First-principles data

- Ni5Sn (C2/m, No. 12): DFT-r2SCAN modulus of rigidity 71 GPa, elastic modulus (E) 188 GPa
- LaRh3B (Pm-3m, No. 221): DFT-r2SCAN modulus of rigidity 69 GPa, elastic modulus (E) 183 GPa
- ZrNi4P2 (P4_2/mnm, No. 136): DFT-r2SCAN modulus of rigidity 91 GPa, elastic modulus (E) 238 GPa
- Ba3O2 (I41md): r²SCAN+rVV10 modulus of rigidity 7 GPa, elastic modulus (E) 19 GPa
- Mg6HfO8 (Fm-3m): DFT-r2SCAN modulus of rigidity 100 GPa, elastic modulus (E) 241 GPa
- Sm3GaS6 (Pnnm, No. 58): DFT-r2SCAN modulus of rigidity 43 GPa, elastic modulus (E) 110 GPa
- La8MgAl7O24 (Pm-3m, No. 221): DFT-r2SCAN modulus of rigidity 111 GPa, elastic modulus (E) 282 GPa
- LaMg6Sn2 (P4/mmm, No. 123): DFT-r2SCAN modulus of rigidity 25 GPa, elastic modulus (E) 65 GPa
- DyPd4P2 (P4_2/mnm, No. 136): DFT-r2SCAN modulus of rigidity 29 GPa, elastic modulus (E) 81 GPa
- Ba2SiTe4 (P2_1/m, No. 11): DFT-r2SCAN modulus of rigidity 11 GPa, elastic modulus (E) 28 GPa
- La5Ru3Ga2 (I2_13, No. 199): DFT-r2SCAN modulus of rigidity 24 GPa, elastic modulus (E) 65 GPa
- LaFeNi8Ge4 (I4/mcm): DFT-r2SCAN modulus of rigidity 48 GPa, elastic modulus (E) 131 GPa
- Co4Pt (I4/m): r²SCAN+rVV10 modulus of rigidity 87 GPa, elastic modulus (E) 230 GPa
- NdPt3B (P4mm, No. 99): DFT-r2SCAN modulus of rigidity 66 GPa, elastic modulus (E) 177 GPa
- Sn2Te2Se (Pnma, No. 62): r²SCAN+rVV10 modulus of rigidity 14 GPa, elastic modulus (E) 35 GPa
- Pd5Ag2Sn (I4/mmm, No. 139): DFT-r2SCAN modulus of rigidity 49 GPa, elastic modulus (E) 132 GPa
- Zr2BS (P6_3/mmc, No. 194): r²SCAN+rVV10 modulus of rigidity 110 GPa, elastic modulus (E) 265 GPa
- NaMo3Te3 (P63/m): DFT-r2SCAN modulus of rigidity 18 GPa, elastic modulus (E) 47 GPa
- Nb3Ni2 (I4/mmm): DFT-r2SCAN modulus of rigidity 50 GPa, elastic modulus (E) 138 GPa
- Hf6In2N (P-3m1, No. 164): DFT-r2SCAN modulus of rigidity 59 GPa, elastic modulus (E) 154 GPa
- ordered Sr0.75Ca0.25TiO3 (Pm, No. 6): DFT-r2SCAN modulus of rigidity 83 GPa, elastic modulus (E) 211 GPa
- Ru4AlGe3 (R3, No. 146): DFT-r2SCAN modulus of rigidity 97 GPa, elastic modulus (E) 251 GPa
- orthorhombic CaGeO3 perovskite: DFT-r2SCAN modulus of rigidity 116 GPa, elastic modulus (E) 292 GPa; vs observed: shear modulus 109.5 GPa (ultrasonic interferometry with synchrotron X-rays)
- T′-La2PdO4: r²SCAN+rVV10 modulus of rigidity 62 GPa, elastic modulus (E) 162 GPa